Relaxed structures from a DFT study of 2H-WS2 (P63/mmc) with Te on 1% of the S sites (3.7×10²⁰ cm⁻³); bulk layered crystal, periodic array of neutral dopants, at the undoped r2SCAN+rVV10 lattice

They can include metastable forms, forms that only their symmetry keeps from distorting, and reference structures, such as a clean host or a free molecule. Many lattices were held, and may come from another functional.

A doped cell (99 S, 1 Te and 50 W atoms), relaxed in r2SCAN+rVV10 on the undoped crystal's lattice:
150
Lattice="0 0 12.4942 7.9262 13.7286 0 -7.9262 13.7286 0" pbc="T T T"
S -3.163 9.15 1.546
S 3.163 9.15 1.546
S -4.749 11.902 1.541
S 4.749 11.902 1.541
S -6.339 14.652 1.546
S 6.339 14.652 1.546
S -3.177 20.13 1.546
S 0 20.127 1.541
S 3.177 20.13 1.546
S -1.588 22.879 1.536
S 1.588 22.879 1.536
S 0 25.63 1.536
S 0 3.664 1.554
S -1.582 6.405 1.554
S 1.582 6.405 1.554
S 0 9.151 1.554
S -1.582 11.899 1.553
S 1.582 11.899 1.553
S -3.168 14.646 1.553
S 0 14.644 1.556
S 3.168 14.646 1.553
S -4.757 17.39 1.554
S -1.586 17.386 1.553
S 1.586 17.386 1.553
S 4.757 17.39 1.554
W 0 1.831 3.116
W -1.585 4.576 3.121
W 1.585 4.576 3.121
W -3.17 7.321 3.116
W 0 7.322 3.121
W 3.17 7.321 3.116
W -4.75 10.07 3.102
W -1.584 10.068 3.118
W 1.584 10.068 3.118
W 4.75 10.07 3.102
W -6.337 12.817 3.102
W -3.169 12.814 3.116
W 0 12.814 3.121
W 3.169 12.814 3.116
W 6.337 12.817 3.102
W -4.755 15.56 3.118
W -1.585 15.559 3.121
W 1.585 15.559 3.121
W 4.755 15.56 3.118
W -3.171 18.303 3.118
W 0 18.303 3.116
W 3.171 18.303 3.118
W -1.586 21.045 3.102
W 1.586 21.045 3.102
W 0 23.796 3.099
S 0 3.659 4.687
S -1.587 6.408 4.687
S 1.587 6.408 4.687
S -3.173 9.154 4.679
S 0 9.153 4.686
S 3.173 9.154 4.679
S -4.758 11.897 4.675
S -1.587 11.898 4.685
S 1.587 11.898 4.685
S 4.758 11.897 4.675
S -6.341 14.641 4.679
S -3.171 14.643 4.685
S 0 14.644 4.688
S 3.171 14.643 4.685
S 6.341 14.641 4.679
S -4.755 17.389 4.686
S -1.585 17.391 4.685
S 1.585 17.391 4.685
S 4.755 17.389 4.686
S -3.168 20.137 4.679
S 0 20.138 4.675
S 3.168 20.137 4.679
S -1.595 22.875 4.655
S 1.595 22.875 4.655
S 0 25.638 4.655
Te 0 23.796 7.44
S 0 1.835 7.82
S -1.585 4.577 7.816
S 1.585 4.577 7.816
S -3.166 7.319 7.82
S 0 7.321 7.816
S 3.166 7.319 7.82
S -4.723 10.067 7.816
S -1.581 10.066 7.816
S 1.581 10.066 7.816
S 4.723 10.067 7.816
S -6.325 12.842 7.816
S -3.166 12.816 7.813
S 0 12.813 7.811
S 3.166 12.816 7.813
S 6.325 12.842 7.816
S -4.755 15.563 7.816
S -1.585 15.559 7.811
S 1.585 15.559 7.811
S 4.755 15.563 7.816
S -3.174 18.302 7.816
S 0 18.3 7.813
S 3.174 18.302 7.816
S -1.602 21.023 7.816
S 1.602 21.023 7.816
W 0 3.663 9.383
W -1.583 6.405 9.383
W 1.583 6.405 9.383
W -3.159 9.151 9.388
W 0 9.152 9.383
W 3.159 9.151 9.388
W -4.749 11.902 9.38
W -1.582 11.899 9.38
W 1.582 11.899 9.38
W 4.749 11.902 9.38
W -3.168 14.646 9.38
W 0 14.644 9.377
W 3.168 14.646 9.38
W -6.336 14.655 9.388
W 6.336 14.655 9.388
W -4.756 17.39 9.383
W -1.586 17.386 9.38
W 1.586 17.386 9.38
W 4.756 17.39 9.383
W -3.178 20.126 9.388
W 0 20.127 9.38
W 3.178 20.126 9.388
W -1.622 22.86 9.374
W 1.622 22.86 9.374
W 0 25.669 9.374
S -1.585 4.576 10.949
S 1.585 4.576 10.949
S 0 7.321 10.949
S -4.746 10.072 10.949
S 4.746 10.072 10.949
S -6.333 12.819 10.949
S -3.167 12.816 10.946
S 0 12.816 10.945
S 3.167 12.816 10.946
S 6.333 12.819 10.949
S -1.583 15.558 10.945
S 1.583 15.558 10.945
S 0 18.3 10.946
S -1.586 21.04 10.949
S 1.586 21.04 10.949
S 0 23.796 10.885
S 0 1.837 10.953
S -3.165 7.319 10.953
S 3.165 7.319 10.953
S -1.579 10.071 10.951
S 1.579 10.071 10.951
S -4.749 15.563 10.951
S 4.749 15.563 10.951
S -3.17 18.297 10.951
S 3.17 18.297 10.951
